formula, space group, system, theory, remark, result, experiment
W3TiS2Se6, Pm, -, PBE+D3(BJ), -, average DOS within approximately ±0.4 eV of the Fermi level 0.296 states/eV per atom, -
tungsten(VI) sulfide, "Cmcm, orthorhombic", -, r2SCAN+rVV10, doubtful: it includes the strain energy of another functional's geometry, formation energy per atom -0.21 eV atom⁻¹, -
manganese copper nitride, "P-4m2, tetragonal", -, PBEsol, -, magnetic moment 0.00 Bohr magnetons per atom, -
aluminium diboride, "P6/mmm, hexagonal", -, PBEsol, -, unit cell dimension a 2.999 Å; c-axis lattice parameter 3.263 Å; ρ 3.175 g/cm^3; average nearest-neighbor distance ⟨dNN⟩ 1.948 Å, "a = 3.005 Å (hexagonal), density = 3.19 g/cm³ (298 K)"
rock-salt tin monophosphide, "Fm-3m, cubic", -, PBEsol, -, cell volume per atom 21.0 Å^3/atom, -
cubic SrTiO3, Pm-3m, +4.5% biaxial strain in the (001) plane, GW (G0W0@LDA), -, theoretical min. direct gap 3.469 eV, "unstrained SrTiO3 (perovskite, Pm-3m): smallest direct gap = 3.75 eV (ellipsometry)"
SnSi3O8, "P3, trigonal", -, PBEsol, doubtful, hole eff. mass (directional harmonic avg.) 2.342 m₀, -
Hf6AlSiC4, "P-6m2, hexagonal", -, PET-MAD-S 1.6 (machine-learned potential), -, "C44 130.1 GPa; Voigt-Reuss-Hill Poisson ratio ν_VRH 0.208; speed of sound (longitudinal, polycrystalline) 5.328 km s⁻¹; transverse acoustic velocity vT in polycrystalline form 3.236 km s⁻¹; Debye temperature ΘD from the average sound velocity 433.5 K", -
cobalt dichloride, -, 2D sheet, revPBE, -, electron affinity χ 5.72 eV, -
Ga2AlNSb2, Imm2, -, LDA, -, average DOS within approximately ±0.2 eV of the Fermi level 0.281 states/eV per atom, -
kalsilite KAlSiO4, "P31c, trigonal", (0001)-plane biaxial strain: -2%, AM05, -, electron effective mass m* 0.48 m₀, -
indium orthoniobate, "P2_1/c, monoclinic", -, PBE, -, formation energy per atom -2.12 eV atom⁻¹, -
W3MoS2Se6, Pm, -, PBE+D3(BJ), doubtful, electron effective mass m* 0.49 m₀, -
Hg2Ga2SSe3, "P3m1, trigonal", -, PBE+D3(BJ), -, average DOS within approximately ±0.2 eV of the Fermi level 0.591 states/eV per atom, -
VCoSi, Pnma, -, WC, "doubtful: the average over energy may be far from the value at the Fermi level itself, and can even change the other way", average DOS within approximately ±0.4 eV of the Fermi level 0.756 states/eV per atom, -
SnSi4C5, P3m1, -0.75% biaxial strain in the (0001) plane, SevenNet-l3i5 (machine-learned potential), -, cell volume per atom 11.5 Å^3/atom, -
TiSi3O8, Fmm2, -, PBEsol, -, ρ 1.858 g/cm^3; average nearest-neighbor distance ⟨dNN⟩ 1.632 Å; unit cell dimension a 5.392 Å; b-axis lattice constant 12.84 Å; c-axis lattice parameter 13.43 Å; average Ti-site bond length (4 nearest neighbors) 1.793 Å, -
3R-tantalum disulphide, -, -, r2SCAN+rVV10, -, cell volume per atom 19.6 Å^3/atom, TaS2 (Fmm2): volume = 35.06 Å³/atom (diffraction)
Mn3Co3Ni2N2, "Pmmm, orthorhombic", -, PET-OMat-S (machine-learned potential), without LO-TO splitting, highest-frequency Γ mode without LO–TO splitting 687 cm⁻¹, -
AuZr2, "I4/mmm, tetragonal", cell parameters taken from CuZr2, PBEsol, doubtful, average DOS within approximately ±0.2 eV of the Fermi level 0.500 states/eV per atom, -
CaPb3I8, -, "2D sheet, biaxially strained in plane by +3%", RPBE, -, lowest optical-branch frequency at the BZ center (negative for an imaginary mode) 24.05 cm⁻¹, -
Pt5RuGe2Si, "Pm, monoclinic", (100)-plane biaxial strain: +1%, r²SCAN, -, average DOS within approximately ±0.2 eV of the Fermi level 0.487 states/eV per atom, -
orthorhombic germanium(II) selenide, -, -, LDA, doubtful: it includes the strain energy of another functional's geometry, ΔE relative to the B1 phase 18.36 meV/atom, -
Sn5Ge7, "C2, monoclinic", -, LDA, -, cell volume per atom 23.4 Å^3/atom, -
ScAlO3, R-3c, -, r²SCAN, doubtful: the cell is unstable against strain in DFT, C11 211.2 GPa; C12 419.2 GPa; C13 92.88 GPa; C33 339.9 GPa; C44 112.0 GPa, -
rock-salt indium mononitride, -, -, PBEsol, -, bulk modulus K 179 GPa, "bulk modulus = 163 GPa (rock-salt, high-pressure phase, zero-pressure value, energy-dispersive XRD)"
hexagonal diamond (carbon), -, (0001)-plane biaxial strain: +1%, PBEsol, without LO-TO splitting, highest-frequency Γ mode without LO–TO splitting 1276 cm⁻¹, "unstrained C (diamond, Fd-3m): highest zone-centre phonon = 1332 cm⁻¹ (single crystal, Raman)"
AuHgGe8, C222, -, PBE, doubtful, DOS at EF 0.337 states/eV per atom, -
AlZrTaC3, "C2/m, monoclinic", -, PBE, -, average DOS within approximately ±0.4 eV of the Fermi level 0.213 states/eV per atom; total energy with respect to the Imm2-ordered phase 11.99 meV/atom, -
PdAgCoIn, "P3m1, trigonal", -, PBE, doubtful, average nearest-neighbor distance ⟨dNN⟩ 2.724 Å; c-axis lattice parameter 8.673 Å, -
In3GaN4, Pm, +1% biaxial strain in the (001) plane, PET-OMAD-S (machine-learned potential), -, cell volume per atom 14.6 Å^3/atom, -
Sr2HfRuO6, P4/mmm, -, r2SCAN+rVV10, -, average DOS within approximately ±0.2 eV of the Fermi level 0.164 states/eV per atom; spin polarization near the Fermi level -99.96 %; maximum atom-resolved spin moment 1.464 μB, -